DFT results

trigonal SnGeSiO₆ (P312) was studied in PBEsol, where its volume equals 9.7 Å^3/atom. Within optPBE-vdW, AgAlSe2 (P-4m2) is found to have a volume of 25.5 Å^3/atom. As measured, AgAlSe2 (I-42d) has a volume of 23.83 Å³/atom (diffraction). Within r²SCAN, rhombohedral MgZnPt₃Si (R3m) is found to have a volume of 15.7 Å^3/atom. RhAl6Ge2 (P-62m) was studied in r²SCAN, where its volume equals 16.4 Å^3/atom. Within r2SCAN+D3(BJ), tetragonal Hf₂Au₃ (P4/nmm) is found to have a volume of 18.4 Å^3/atom. Within rVV10, monoclinic ZrPt₂S₂Se₄ (Cm) is found to have a volume of 22.5 Å^3/atom. tetragonal AgInGeO₄ (I-4) was studied in r²SCAN, where its volume equals 16.4 Å^3/atom. tetragonal NiZrGeAs (P4/nmm) was studied in r2SCAN+rVV10, where its volume equals 15.9 Å^3/atom. La2MnNiO6 (P21/c) was studied in r²SCAN, where its volume equals 11.6 Å^3/atom. Within PBEsol, hexagonal Fe₆BGe₂ (P-62m) is found to have a volume of 11.0 Å^3/atom. orthorhombic Zn₈N₄H₃F (C222) was studied in r²SCAN, where its volume equals 10.5 Å^3/atom. Within PBEsol, tetragonal HfZrCo₂Ni₂In₂ (P-4m2) is found to have a volume of 14.9 Å^3/atom. Within r²SCAN, BaNi2Si (P63/mmc) is found to have a volume of 19.7 Å^3/atom. Within LDA+U, orthorhombic AlVO₄ (Cmcm) is found to have a volume of 10.5 Å^3/atom. Within PBE0, CuAlTe2 (I-42d) is found to have a volume of 27.7 Å^3/atom. Within PBEsol, orthorhombic Hf₅Zr₃In₂Bi₂ (Imm2) is found to have a volume of 21.9 Å^3/atom.